Computed values

Task: estimate the DFT (r2SCAN) result for BiTi8O7 in Cmmm (remark: the magnetic order is undecided).
Answer: maximum local moment m_max 0.29 μ_B, net magnetization 0.05 T, absolute DOS spin polarization at EF 26 % and energetic preference for ferromagnetism over the lowest-lying alternative ordering 1 meV per magnetic atom

Task: estimate the DFT (r2SCAN) result for the (11-1) surface of SrPb2Cd2S3F4 in C2.
Answer: surface energy 0.47 J/m2

Q: What does hybrid DFT (HSE06) give for tetragonal Li₄Cu₆Mg₂As₄S₁₃ in I4̄2m, tetragonal?
A: The theoretical direct band gap is 2.56 eV, the density is 3.33 g cm⁻³ and the signed distance to the hull of all other phases (positive above) is -2 meV/atom.

Task: estimate the DFT (r2SCAN) result for Mn4Fe3Ga2 in P-1.
Answer: density 7.27 g cm⁻³, signed distance to the hull of all other phases (positive above) 83 meV/atom, cohesive energy per atom 3.68 eV per atom and density of states at the Fermi energy 0.51 per eV per atom

Task: estimate the r2SCAN+U+rVV10 result for the (110) facet of monoclinic Ca₂Ni₃O₈ in C2/m, monoclinic (spin polarization neglected).
Answer: surface energy 1.61 J/m2

Q: What does r2SCAN+rVV10 give for the (031) facet of orthorhombic K₂PdTe₂ in Immm, orthorhombic?
A: The surface energy is 0.44 J/m2.

Q: What does r2SCAN+rVV10 give for tetragonal Cd₆SnSe₄S₄ in P4̄2m, tetragonal?
A: The density is 5.12 g cm⁻³, the signed distance to the hull of all other phases (positive above) is 15 meV/atom and the cohesive energy per atom is 2.99 eV per atom.

Q: What does DFT (r2SCAN) give for hexagonal Ni₃In₂Ge in P6/mmm, hexagonal (remark: the magnetic order is undecided)?
A: The magnetization M is 0.08 μ_B/atom.

As measured, MgO (Fm-3m) has a band gap of 7.8 eV. As measured, MgO (periclase, Fm-3m) has a density of 3581 kg/m³ (X-ray density).
Task: estimate the r2SCAN0 result for MgO in I-43m.
Answer: theoretical direct band gap 6.46 eV and density 3.64 g cm⁻³

Q: What does DFT (r2SCAN) give for RbSc2Ti3N6 in P3m1?
A: The magnetization M is 0.00 μ_B/atom.

Task: estimate the DFT (r2SCAN) result for the (100) facet of tetragonal LiTa₃Ru₄ in I4/mmm, tetragonal.
Answer: WF 4.62 eV

Task: estimate the DFT (r2SCAN) result for the (221) surface of Ni4Ga2AlSi4P in P-42m (no spin).
Answer: surface energy 1.34 J/m2

Q: What does r2SCAN+rVV10 give for the (112) facet of monoclinic Mn(SCN)₂ in C2/m, monoclinic?
A: The surface energy is 0.19 J/m2.

Q: What does r2SCAN+rVV10 give for rhombohedral Hf₂Ta₅Ge₂C₆ in R3̄m, rhombohedral?
A: The formation energy is -0.72 eV per atom.

Q: What does DFT (r2SCAN) give for the (111) facet of orthorhombic Ga₈Al₇Ge₂SiAs₁₄ in Fmm2, orthorhombic (remark: on the GaAl3As4 side of (111), with the saddle 0.40 eV below the gas)?
A: The r²SCAN barrier height Eb for dissociative chemisorption of gaseous NH₃ is 0.00 eV.

Task: estimate the r2SCAN+rVV10, against HSE06's band edges result for interstitial H (Hᵢ) in orthorhombic GaAl₄P₅ in Cmc2₁, orthorhombic.
Answer: donor ionization energy 1.32 eV, energy of the defect's acceptor level (E_VBM = 0) 1.22 eV, energy separation between the deepest defect level and the nearest band edge 1.22 eV and H⁺ interstitial formation energy at the valence band edge 0.89 eV

Q: What does r2SCAN+D4 give for monoclinic SbAsSeS₂ in P2₁/c, monoclinic?
A: The volume is 25.9 Å³ per atom.

Q: What does DFT (r2SCAN) give for orthorhombic MgZn₄Se₅ in Pmn2₁, orthorhombic?
A: The density is 4.99 g cm⁻³, the signed distance to the hull of all other phases (positive above) is 40 meV/atom and the cohesive energy per atom is 2.96 eV per atom.

Task: estimate the hybrid DFT (HSE06) result for monoclinic Cs₂PdSe₂ in P2₁/m, monoclinic.
Answer: theoretical direct band gap 1.90 eV and theoretical Eg (with SOC) 1.80 eV

Task: estimate the DFT (r2SCAN) result for hexagonal ThMgSbN in P6₃mc, hexagonal.
Answer: incompressibility 92 GPa

Q: What does r2SCAN+rVV10 give for the (0001) surface of Tl2ScSbSe4 in R-3m?
A: The surface energy is 0.33 J/m2.

Q: What does DFT (r2SCAN) give for triclinic Si₂P₂H₇ in P1̄, triclinic?
A: The density is 1.23 g cm⁻³, the signed distance to the hull of all other phases (positive above) is 61 meV/atom and the cohesive energy per atom is 2.96 eV per atom.

Q: What does DFT (r2SCAN) give for triclinic NaYP₂S₆ in P1̄, triclinic?
A: The density is 2.68 g cm⁻³, the signed distance to the hull of all other phases (positive above) is -33 meV/atom and the cohesive energy per atom is 4.06 eV per atom.

Q: What does DFT (r2SCAN) give for hexagonal Li₂PtGa in P6₃/mmc, hexagonal?
A: The formation energy is -0.62 eV per atom.